r²SCAN gives tetragonal cadmium mercury sulfide CdHgS2 (I-42d) a lowest optical phonon at the zone centre (negative if imaginary) of 28.49 cm⁻¹ and a lattice thermal conductivity along the c axis at 300 K of 1.179 W/(m K).
PET-MAD-S 1.6 (machine-learned potential) predicts that Ca2Si (Fm-3m) (+3% uniaxial strain along [001]) has a volume of 31.2 Å³/atom.
DFT-LDA gives cubic intermetallic Nb6IrPt (Pm-3) a density of states within about 0.4 eV of the Fermi level of 0.890 states/eV per atom and an energy of mixing from Nb3Pt and Nb3Ir in the Pm-3n structure of -3.570 meV/atom.
RPA@r2SCAN predicts that LiBO2 (C2/c) has a formation energy of -2.51 eV/atom. Measurements on LiBO2 (P21/c) find a formation enthalpy of -1032.2 kJ/mol (298.15 K).
PET-OMAD-S (machine-learned potential) predicts that tetragonal intermetallic ZrPd3 (I4/mmm) has a lowest optical phonon at the zone centre (negative if imaginary) of 133.5 cm⁻¹.
DD-RSH-CAM gives orthorhombic Li2MgBr2Cl2 (Cmmm) a calculated band gap of 7.93 eV.
HSE gives trigonal intermetallic TaW4Ru (P-3m1) (remark: without LO-TO splitting) a highest zone-center phonon of 211 cm-1.
r2SCAN+SOC predicts that orthorhombic PbSi3CGe3 (Pmm2) has a density of states within about 0.2 eV of the Fermi level of 0.010 states/eV per atom.
r²SCAN predicts that hexagonal Hf4AuGeN2 (P-6m2) has a resistivity from phonons at 300 K (in the basal plane) of 31.85 μΩ cm, a resistivity from phonons at 300 K (along c) of 127.3 μΩ cm, an electron-phonon coupling constant λ of 0.527 and an electrons' mean free path at 300 K of 5.205 nm.
r²SCAN predicts that Ge5SiN8 (F-43m) has a volume of 9.6 Å³/atom.
r²SCAN gives tetragonal barium zinc silver silicide BaZn2AgSi (I4mm) a formation energy of -0.27 eV/atom.
HSE gives rhombohedral scandium indium aluminum nitride Sc2In2AlN5 (R3m) a calculated smallest direct gap of 3.398 eV and a hole mass (harmonic mean over directions) of 0.555 m_e.
GGA-PBEsol gives hexagonal iron gallium silicide Fe3GaSi2 (P6/mmm) (+1.6% biaxial strain in the (0001) plane, other dimensions held) a density of states within about 0.4 eV of the Fermi level of 0.556 states/eV per atom, a highest zone-centre vibration of the computed cell of 455.9 cm⁻¹, a largest spin moment on one atom of 1.526 μB, an energy relative to the unstrained cell of 9.244 meV/atom and a mean in-plane stress, positive in tension of 6.721 GPa.
rVV10 gives triclinic NaAlP2SeS5 (P1) a formation energy of -0.69 eV/atom.
r2SCAN+D3(BJ)-ATM gives orthorhombic HgZn3SeTe3 (Pmm2) (remark: doubtful) a static dielectric constant of 12.8.
r2SCAN+D4 gives tetragonal Mg2SSe (I4_1/amd) (at 2 GPa) a calculated band gap of 2.96 eV.
HSE predicts that trigonal silver indium disulfide (AgInS2) (P3m1) (remark: doubtful: it includes the strain energy of another functional's geometry) has a formation energy of -0.48 eV/atom.
HISS gives orthorhombic scandium zirconium selenide Sc2ZrSe4 (Cmmm) a calculated band gap of 0.00 eV.
r²SCAN gives LaPdZnGe2 (I-4m2) (+2% biaxial strain in the (110) plane) a volume of 19.8 Å³/atom.
r²SCAN predicts that SrAlPt2Sn (I-4m2) has a density of 9.588 g/cm³, a mean distance to the nearest neighbour of 2.776 Å, a lattice constant a of 4.390 Å, a lattice constant c of 11.21 Å and a mean distance from the Al site to its 4 nearest neighbours of 2.622 Å.
DD-r2SCANH gives SrMgS2O8 (P-3m1) (on the lattice of CaMgS2O8) a calculated band gap of 10.59 eV.
SG4 predicts that monoclinic barium silver cadmium sulfide Ba2Ag2Cd2S5 (C2/m) has an electron effective mass of 0.22 m_e.
MACE-MPA-0 (machine-learned potential) predicts that ZnY2O4 (Fd-3m) (remark: without LO-TO splitting) has a highest zone-center phonon of 542 cm-1.
r2SCAN+rVV10 predicts that 1T-manganese diselenide (P-3m1) (+1.5% biaxial strain in the (0001) plane) has a lowest optical phonon at the zone centre (negative if imaginary) of 137.8 cm⁻¹.
r2SCAN+rVV10 gives tetragonal titanium niobium nitride TiNbN2 (I4_1/amd) a density of states within about 0.2 eV of the Fermi level of 0.445 states/eV per atom.
HSEsol predicts that GeRu2O6 (P-31m) has a density of states within about 0.2 eV of the Fermi level of 0.199 states/eV per atom, a spin polarisation near the Fermi level of -99.93 % and a largest spin moment on one atom of 1.302 μB.
r2SCAN+SOC predicts that BaZr2As2 (I4/mmm) has a volume of 26.8 Å³/atom.
GGA-PBEsol predicts that tetragonal strontium copper cobalt silicide Sr2CuCoSi2 (P-4m2) has a density of states within about 0.2 eV of the Fermi level of 0.663 states/eV per atom, a spin polarisation near the Fermi level of -4.56 %, a shear modulus (Hill average) of 21.59 GPa, a Young's modulus (Hill average) of 51.62 GPa, an elastic constant C11 of 98.03 GPa and an elastic constant C12 of 2.42 GPa.
GGA-PBEsol gives AgGa3As2S2 (P-4m2) a bulk modulus of 70 GPa.
HSE predicts that TiGeSi (C2/m) (on the lattice of MoGeSi) has a calculated band gap of 0.00 eV.
GGA-PBEsol gives rhombohedral AISe (AgInSe2) (R-3m) (+0.75% biaxial strain in the (11-20) plane) a volume of 21.8 Å³/atom. As measured, unstrained AgInSe2 (I-42d) has a volume of 27.00 Å³/atom (diffraction).
GGA-PBEsol predicts that rhombohedral barium strontium yttrium oxide Ba2SrY4O9 (R3) has a formation energy of -3.27 eV/atom.